First-principles data

cubic pyrochlore lead pyrotantalate by GGA-PBE -> density 9.322 g/cm³, mean distance to the nearest neighbour 2.106 Å, lattice constant a 10.82 Å, mean distance from the Pb site to its 2 nearest neighbours 2.342 Å
FePdNiPt [P4/mmm, no. 123], +2.4% (001) biaxial strain, out-of-plane dimension fixed by r²SCAN -> density of states within about 0.2 eV of the Fermi level 0.591 states/eV per atom, spin polarisation near the Fermi level -47.92 %, largest spin moment on one atom 3.379 μB
Y3Sc4N7 [R3m, no. 160] by r²SCAN -> volume 12.8 Å³/atom
ZnCdGeSiO6 [R3, no. 146], +3% strain along [0001], no Poisson relaxation by GGA-PBEsol (remark: doubtful) -> hole mass (harmonic mean over directions) 2.247 m_e
GdYbAl2O6 [P-3m1, no. 164] by GGA-PBEsol -> volume 11.6 Å³/atom
CdHg2Zn2Te5 [Imm2, no. 44], +1.5% [100] uniaxial strain by Stillinger-Weber (force field) (remark: without LO-TO splitting) -> top optical phonon 266 cm-1
CoFe [P-6m2, no. 187] by EAM (force field) -> elastic constant C44 45.40 GPa, Poisson's ratio (Hill average) 0.378, longitudinal speed of sound in a polycrystal 5.000 km/s, transverse speed of sound in a polycrystal 2.218 km/s, elastic Debye temperature 332.4 K
tetragonal PbTiO3 [P4mm], -2% biaxial strain in the (110) plane by GGA-PBE (remark: doubtful: it relaxed to a cell whose proportions differ from the given one's by over 8%) -> mean electron mass 0.90 m_e
NbBGe2 [P3m1, no. 156] by r²SCAN -> density 6.020 g/cm³, mean distance to the nearest neighbour 2.270 Å, lattice constant a 3.784 Å, lattice constant c 5.538 Å, mean distance from the Nb site to its 7 nearest neighbours 2.513 Å
Gd3MnFeC6 [P63/m, no. 176] by PBE+U -> net moment 1.75 μB/atom
Zn2SiO4 [I-42d], +3.6% uniaxial strain along [001] by GGA-PBE -> mean electron mass 0.32 m_e
anatase titania [I41/amd, no. 141] by mBJ -> hole mass (harmonic mean over directions) 1.886 m_e; vs expt.: hole mass = 0.8 m_e (anatase, 298 K)
B2Al2N3P [Pm, no. 6] by HSE06@PBE -> calculated smallest direct gap 2.571 eV
Li3Al [I4/mmm, no. 139] by GGA-PBEsol -> lattice constant a 4.012 Å, lattice constant c 8.255 Å, density 1.194 g/cm³, mean distance to the nearest neighbour 2.837 Å
monoclinic tungsten diphosphide, under 3 GPa pressure by r²SCAN -> longest distance from P to its first shell of neighbours 2.741 Å, change in volume -1.497 %
Ti2Si3C5 [P3m1, no. 156], under 10 GPa pressure by GGA-PBEsol -> volume 10.8 Å³/atom
LaScAl2O6 [Imm2], at 1.5 GPa by GGA-PBEsol (remark: without LO-TO splitting) -> top optical phonon 757 cm-1
TaV2CN2 [Amm2, no. 38], -1.6% (001) biaxial strain by r²SCAN -> density of states within about 0.2 eV of the Fermi level 0.569 states/eV per atom, energy relative to the unstrained cell 12.36 meV/atom, mean in-plane stress, positive in tension -13.06 GPa
CdZn2S3 [P3m1, no. 156] by PET-OMAD-S (machine-learned potential) -> shear modulus (Hill average) 26.55 GPa, Young's modulus (Hill average) 70.57 GPa, elastic constant C11 107.8 GPa, elastic constant C12 48.23 GPa, elastic constant C13 44.52 GPa, elastic constant C33 129.8 GPa
GdHgCd [P63/mmc, no. 194] by MACE-MPA-0 (machine-learned potential) -> bulk modulus 56 GPa
Cd6Zn2S3Se5 [R3m, no. 160] by GGA-PBE (remark: doubtful) -> density of states within about 0.4 eV of the Fermi level 0.151 states/eV per atom
CuSnO2 [P4mm, no. 99], -1.2% (001) biaxial strain by PBE+D3(BJ) (remark: doubtful) -> lattice constant c 4.331 Å, density 5.737 g/cm³, strain normal to the (001) plane 2.119 %
Ta3Ge5 [P4/mmm, no. 123] by DFT-LDA (remark: doubtful: it includes the strain energy of another functional's geometry) -> energy of formation 0.19 eV/atom
AgMn2InTe4 [I-42m, no. 121] by rSCAN -> largest spin moment on one atom 4.292 μB
Al2AsSb [P3m1, no. 156] by HSE06+SOC -> calculated smallest direct gap 0.727 eV
MgZn3O4 [P3m1], +3% biaxial strain in the (0001) plane, other dimensions held by GGA-PBE -> hole mass (harmonic mean over directions) 0.781 m_e, energy relative to the unstrained cell 18.56 meV/atom, mean in-plane stress, positive in tension 7.743 GPa
SnSi4Ge5 [I-4, no. 82], +1% [001] uniaxial strain by GFN1-xTB (tight binding) -> hole mass (harmonic mean over directions) 0.166 m_e, energy relative to the unstrained cell 0.540 meV/atom, uniaxial stress, positive in tension 0.727 GPa
Ruddlesden-Popper strontium orthostannate [I4/mmm, no. 139] by GGA-PBEsol -> energy of formation -2.45 eV/atom
Ge4SeS7, 2D sheet by GGA-PBEsol -> calculated smallest direct gap 0.566 eV
Ga6AlInP8 [Pm, no. 6] by PBE+D3(BJ) -> mean electron mass 0.12 m_e
tetragonal potassium niobium oxide by PBEsol+D3(BJ) -> volume 12.5 Å³/atom; vs expt.: volume = 12.98 Å³/atom (diffraction)
In2Ga2SSe3 [P3m1], -2% biaxial strain in the (0001) plane by PBE+D3(BJ) (remark: doubtful) -> hole mass (harmonic mean over directions) 0.425 m_e